First-principles data

| compound | space group | system | functional | remark | result | measured |
|---|---|---|---|---|---|---|
| HfNb₂WP₄ | Pmm2 | - | PET-OMat-S (machine-learned potential) | - | frequency of the lowest Γ-point optical mode (negative values denote imaginary frequencies) 75.03 cm⁻¹ | - |
| CsRbS₂ | Imm2 | - | GGA-PBEsol | - | frequency of the lowest Γ-point optical mode (negative values denote imaginary frequencies) 58.10 cm⁻¹; average high-frequency dielectric constant 3.095; orientation-averaged phonon thermal conductivity at 300 K 1.012 W/(m K); isotropic average of the lattice thermal conductivity tensor at 300 K in the absence of isotopic disorder 1.010 W/(m K); n_∞ (orientational average) 1.759 | - |
| KTaO3 | Pm-3m | +1.2% shear strain between [001] and [110] | GGA-PBEsol | doubtful: two programs disagree under PBEsol | frequency of the lowest Γ-point optical mode (negative values denote imaginary frequencies) 50.73 cm⁻¹ | - |
| Cd₄HgS₅ | I4̄m2 | - | PET-OMat-S (machine-learned potential) | - | frequency of the lowest Γ-point optical mode (negative values denote imaginary frequencies) 29.75 cm⁻¹; orientation-averaged phonon thermal conductivity at 300 K 3.095 W/(m K); phonon thermal conductivity perpendicular to the c-axis at 300 K 3.752 W/(m K); isotropic average of the lattice thermal conductivity tensor at 300 K in the absence of isotopic disorder 3.166 W/(m K) | - |
| Rb2PtSe2 | Immm | - | GGA-PBEsol | - | frequency of the lowest Γ-point optical mode (negative values denote imaginary frequencies) 53.98 cm⁻¹; average high-frequency dielectric constant 6.110; n_∞ (orientational average) 2.472 | - |
| Zr₆Cr₃Ir₂Pd | Cmmm | - | r²SCAN | - | frequency of the lowest Γ-point optical mode (negative values denote imaginary frequencies) 73.09 cm⁻¹ | - |
| HfSe3 | P21/m | +1.5% uniaxial strain along [010], other dimensions held | r²SCAN+D3(BJ) | - | frequency of the lowest Γ-point optical mode (negative values denote imaginary frequencies) 47.97 cm⁻¹ | - |
| V3Pd2 | I4/mmm | - | PET-MAD-S 1.6 (machine-learned potential) | - | frequency of the lowest Γ-point optical mode (negative values denote imaginary frequencies) 105.2 cm⁻¹ | - |
| BaSrFe2N6 | Fm-3m | - | r²SCAN | doubtful | frequency of the lowest Γ-point optical mode (negative values denote imaginary frequencies) 135.4 cm⁻¹ | - |
| In5GaAs2Sb4 | C2 | +3% biaxial strain in the (001) plane | SOGGA | - | frequency of the lowest Γ-point optical mode (negative values denote imaginary frequencies) 39.39 cm⁻¹ | - |
| ZrTa₂NbSi₂ | Cm | - | GGA-PBEsol | - | frequency of the lowest Γ-point optical mode (negative values denote imaginary frequencies) 108.9 cm⁻¹; electron-phonon coupling constant λ 0.436; electronic mean free path ℓ at 300 K 4.512 nm | - |
| alpha-CaF₂ | - | - | GGA-PBEsol | - | frequency of the lowest Γ-point optical mode (negative values denote imaginary frequencies) 248.9 cm⁻¹; orientation-averaged phonon thermal conductivity at 300 K 8.768 W/(m K); isotropic average of the lattice thermal conductivity tensor at 300 K in the absence of isotopic disorder 8.807 W/(m K) | thermal conductivity = 10 W/(m K) (295 K) |